DFT results

r2SCAN+rVV10 predicts that Cd3 Se2 Te1 (P-3m1) has a calculated E<sub>g</sub> of 0.00 eV. PBEsol predicts that CsRb2PO4 (I-42m) (remark: doubtful: two programs disagree under PBEsol) has a directionally averaged hole effective mass (harmonic mean) of 3.808 m_0. evGW0@r2SCAN predicts that C1 Li1 N1 O1 (Pm) has a calculated E<sub>g</sub>^dir of 7.976 eV and a median ħω of optical transitions of 10.72 eV. PBEsol predicts that Nb5 Se4 (I4/m) (+1% biaxial strain in the (110) plane) has a mean atomic volume of 18.6 Å3/atom. PET-OMat-S (machine-learned potential) predicts that ordered Mg<sub>0.25</sub>Zn<sub>0.75</sub>Te (P3m1) has a mean atomic volume of 30.8 Å3/atom. optB86b-vdW gives Al1 Ni7 (Fm-3m) a mean atomic volume of 10.8 Å3/atom. SCAN+rVV10 gives Ba5 O14 V5 (P-3m1) a calculated E<sub>g</sub> of 0.00 eV. HSE06 gives Mg4CoSTe4 (I-4) a net spin moment of 0.30 μB/atom. r2SCAN gives Ge2 Nb1 V1 (P-6m2) (at 5 GPa) a net spin moment of 0.50 μB/atom. AM05 gives Cd1 Sn1 Te4 Zn2 (I-4) a mean atomic volume of 34.3 Å3/atom. HSE06 predicts that Ag1 Ba2 F2 Li1 Te2 (P-4m2) has a calculated E<sub>g</sub> of 2.93 eV. HSE06 predicts that ordered Mg<sub>0.25</sub>Cd<sub>0.75</sub>S<sub>0.5</sub>Se<sub>0.5</sub> (Fmm2) has a ΔE<sub>f</sub> of -0.92 eV atom⁻¹. HSE06 gives Cu2ZnSnS4 (Pmn21) (+1.2% biaxial strain in the (010) plane) a maximum first-shell bond length around copper of 2.355 angstrom and a lattice strain Δd/d<sub>0</sub> of the (010) planes of -0.921 %. PBEsol gives Nb1 Pt3 (Pm-3m) an elastic stiffness constant C<sub>44</sub> of 98.44 GPa, a VRH Poisson's ratio of 0.355, a polycrystalline longitudinal elastic wave velocity v<sub>l</sub> of 4.682 km/s, a shear sound speed (polycrystalline) of 2.218 km/s and a Debye temperature from elastic constants of 298.6 K. HSE06 predicts that Au1 Mg1 Y2 (Fm-3m) (-2% biaxial strain in the (111) plane) has an electronic density of states near the Fermi level (within about 0.2 eV) of 0.550 states/eV per atom and a Fermi velocity averaged over the Fermi surface of 5.502 10⁵ m/s. WC gives hexagonal NiSe (P63/mmc) an electronic density of states near the Fermi level (within about 0.2 eV) of 0.595 states/eV per atom and a Fermi velocity averaged over the Fermi surface of 4.291 10⁵ m/s. LDA gives H1 K1 Na1 P1 (P3m1) (+1.5% uniaxial strain along [11-20]) a calculated E<sub>g</sub>^dir of 1.159 eV. HLE17 gives D03 Fe<sub>3</sub>Ge an electronic density of states near the Fermi level (within about 0.2 eV) of 0.895 states/eV per atom, a Fermi velocity averaged over the Fermi surface of 3.139 10⁵ m/s, a spin polarization ratio near the Fermi energy of -62.59 % and a largest local spin magnetic moment μ<sub>spin</sub> of 2.612 Bohr magnetons. In the lab, Fe3Ge (Pm-3m) shows an ordered moment of 2.2 μB (for Fe, by magnetisation measurements). PBEsol predicts that C1 Cu1 Mn1 Sc2 (P4/mmm) (remark: not the ground state) has a density of 4.988 g/cc, an average nearest-neighbor distance ⟨d<sub>NN</sub>⟩ of 2.206 angstrom, a unit cell dimension a of 4.474 angstrom, a c-axis length of 3.666 angstrom and a mean Cu-site bond distance (CN = 12) of 2.983 angstrom. HSE06 gives LuF3 (Pmmn) (on the lattice of LaF3) a m<sub>e</sub>* of 0.50 m_0. HSE06+D3(BJ) predicts that As6 O12 Os1 (R-3) has a net spin moment of 0.11 μB/atom. PBEsol predicts that Cd1 Pt2 Sc1 (P4/mmm) (on the lattice of ScPt2Zn) has an average nearest-neighbor distance ⟨d<sub>NN</sub>⟩ of 2.735 angstrom and a mean Cd-site bond distance (CN = 10) of 2.771 angstrom. r2SCAN predicts that Sr3Ca3Zn2 (Pmm2) has a density of 2.838 g/cc, an average nearest-neighbor distance ⟨d<sub>NN</sub>⟩ of 3.409 angstrom, a unit cell dimension a of 5.459 angstrom, a lattice parameter b of 10.96 angstrom and a c-axis length of 10.05 angstrom. r2SCAN gives Ag1 Cs1 S3 (C2/c) (+1% biaxial strain in the (001) plane) a m<sub>e</sub>* of 0.54 m_0. PBEsol gives hawleyite (CdS) (+3% uniaxial strain along [110], other dimensions held) a m<sub>e</sub>* of 0.11 m_0. In the lab, unstrained CdS (phase not stated) shows an electron mass of 0.21 m_e (averaged effective mass). r2SCAN+D3(BJ) predicts that Ge3 In4 Pb1 Te4 (Pm) (+2.25% biaxial strain in the (001) plane) has a calculated E<sub>g</sub> of 0.00 eV. PBEsol gives U2RhTl8 (P4/mmm) (remark: without LO-TO splitting) an ω<sub>max</sub>(Γ) of 159 cm-1. PBEsol predicts that Pb3 S4 Se1 Zn2 (R3m) (on the lattice of Pb3Cd2S4Se) has a directionally averaged hole effective mass (harmonic mean) of 0.346 m_0. SevenNet-0 (machine-learned potential) gives W4Cr3 (R-3m) a lowest zone-center optical phonon frequency (negative if imaginary) of 69.02 cm-1. PBEsol predicts that Hg2SeTe (I-42m) has a mean atomic volume of 31.7 Å3/atom. PBEsol+U gives Cu1 Gd1 O1 Se1 (P4/nmm) a net spin moment of 1.75 μB/atom. r2SCAN+D3(BJ) gives Mo1 Re1 Se8 W2 (Imm2) (+3% biaxial strain in the (010) plane, other dimensions held) an electronic density of states near the Fermi level (within about 0.4 eV) of 0.256 states/eV per atom, an E(ε) − E(0) of 19.24 meV atom⁻¹ and an avg. in-plane stress (+ = tension) of 4.897 GPa.